Ta2VRh (P4/mmm)
functional: optPBE-vdW
calculated band gap: 0.00 eV

Ta2AlC MAX phase, -2.4% biaxial strain in the (10-10) plane
functional: r²SCAN
atomic volume: 13.8 Å3/atom

Ag2TeS3 (Cc)
functional: GGA-PBEsol
heat of formation: -0.05 eV per atom

SrMgAu2Ga2 (#164)
functional: r²SCAN
wavenumber of the lowest-lying optical phonon at the Brillouin zone centre (negative if imaginary): 56.71 cm^-1

Rb2KPdF6 (#87)
functional: PET-MAD-S 1.6 (machine-learned potential)
C44: 10.22 GPa
Poisson's ratio νH in the Hill approximation: 0.330
aggregate compressional wave velocity VP: 3.818 km/s
transverse sound velocity vt of the polycrystalline aggregate: 1.924 km/s
θD^el: 245.8 K

gamma-trisilicon tetranitride, +3% biaxial strain in the (111) plane
functional: MACE-MPA-0 (machine-learned potential)
remark: without LO-TO splitting
highest optical phonon frequency at Γ: 881 cm^-1
expt.: unstrained Si3N4 (beta, P63/m): highest zone-centre phonon = 1045 cm⁻¹ (ceramic, 300 K, micro-Raman)

FeIn3 (#136)
functional: HSE
remark: doubtful: a missing or small moment may come from starting with too little spin, or none
wavenumber of the lowest-lying optical phonon at the Brillouin zone centre (negative if imaginary): 49.10 cm^-1

Ti6Mo2CuNi3 (#107)
functional: GGA-PBEsol
density of electronic states g(E) within roughly 0.4 eV on either side of the Fermi level: 1.084 states/eV per atom
largest normal-mode wavenumber at the simulation cell's Brillouin-zone center: 294.9 cm^-1

α′-Ag3In, +0.5% uniaxial strain along [111]
functional: WC
density of electronic states g(E) within roughly 0.2 eV on either side of the Fermi level: 0.298 states/eV per atom
avg. Fermi velocity vF: 12.21 10⁵ m/s

MgHgSn2As2P2 (#5)
functional: GGA-PBEsol
transverse sound velocity vt of the polycrystalline aggregate: 2.160 km/s
θD^el: 242.0 K

Rb2SrCd2O4 (#12)
functional: HSE
calculated band gap: 2.66 eV

rock-salt caesium fluoride (#225), +2.25% biaxial strain in the (001) plane, other dimensions held
functional: GGA-PBEsol
directionally averaged hole effective mass (harmonic mean): 1.850 m0
energy relative to the unstrained structure: 4.524 meV atom⁻¹
average in-plane stress (tensile positive): 1.182 GPa

ScPdZnSn (#216)
functional: HSE
remark: without LO-TO splitting
highest optical phonon frequency at Γ: 208 cm^-1

Ba2Mg3Al (#166)
functional: GGA-PBEsol
heat of formation: -0.12 eV per atom

TaCu2In (#225), +3% biaxial strain in the (110) plane, other dimensions held
functional: vdW-DF3-opt1
density of electronic states g(E) within roughly 0.2 eV on either side of the Fermi level: 0.536 states/eV per atom
avg. Fermi velocity vF: 3.284 10⁵ m/s

CaPd2Ag4 (#139)
functional: r²SCAN
resistivity ρ at 300 K: 7.2 μΩ·cm